Simulation summary

According to DFT-HSE06, zinc-blende BP (F-43m) (+4.5% shear strain between [110] and [001]) has a computed min. direct gap of 3.714 eV, an E_strained − E_unstrained of 14.58 meV atom⁻¹ and a shear stress of 8.964 GPa. Experiment gives BP (F-43m) a smallest direct gap of 4.25 eV (film, photo- and electroreflectance).
At the PET-OMat-S+D3(BJ) (machine-learned potential) level, Li12SbAs3 (Pm-3m) shows a transverse sound velocity v_t of the polycrystalline aggregate of 3.361 km/s and a Θ_D (elastic) of 459.0 K.
According to DFT-PBEsol, NaInSTe (Cc) has a softest optical mode frequency at q = 0 (negative if unstable) of 36.07 cm-1, a mean clamped-ion dielectric constant of 5.751 and a directionally averaged long-wavelength refractive index of 2.398.
At the OFR2 level, LaYO4 (Cm) shows an electron effective mass m* of 1.32 m_e.
At the CAM-B3LYP+SOC level, HgZn3Se2Te2 (R3m) (uniaxially strained by +2% along [1-100]) shows a computed min. direct gap of 2.432 eV, an E_strained − E_unstrained of 2.196 meV atom⁻¹ and a uniaxial stress (tension positive) of 1.289 GPa.
At the HISS level, InGaS2 (P3m1) shows a computed E_gap of 2.37 eV.
According to r²SCAN+D3(BJ), HfS3 (hafnium trisulfide) (P21/m) (uniaxially strained by +2% along [100]) has a softest optical mode frequency at q = 0 (negative if unstable) of 68.33 cm-1.
According to DFT-HSE06, CaSn2Br6 (R-3m) (keeping the CaPb2Br6 lattice) has a computed E_gap of 2.74 eV.